PBE0@PBE gives InAlSb2 in R3m a calculated band gap of 1.7 eV.
DFT-PBEsol gives TaNbO5 in P21/m a calculated band gap of 1.8 eV.
GW (G0W0@PBE) gives Ba2YNbO6 in Fm-3m (+1% biaxial strain parallel to (111)) a calculated band gap of 4.3 eV. In experiments on unstrained Ba2YNbO6 (Fm-3m), the band gap is 3.8 eV (powder, diffuse reflectance).
GW (G0W0@PBE) predicts that KI in Fm-3m (at 4 GPa) has a calculated band gap of 6.4 eV. Experiment gives KI (NaCl structure, Fm-3m) at ambient pressure a band gap of 6.07 eV.
GW (G0W0@PBE) gives GaP in R-3m a calculated band gap of 1.3 eV. In experiments on GaP (zinc blende, F-43m), the band gap is 2.26 eV (indirect).
DFT-PBE gives NbSn3Se8 in P-6m2 a calculated band gap of 0.0 eV.
HSE06@PBE predicts that RbLaS2 in R-3m (-2.4% biaxial strain in the (10-10) plane) has a calculated band gap of 3.4 eV. In the lab, RbLaS2 (R-3m) shows an optical gap of 3.84 eV (at room temperature, from photoluminescence excitation spectra, on an Eu-doped single crystal).
DFT-PBEsol predicts that In4HfZrSi2O14 in Cm has a calculated band gap of 2.9 eV.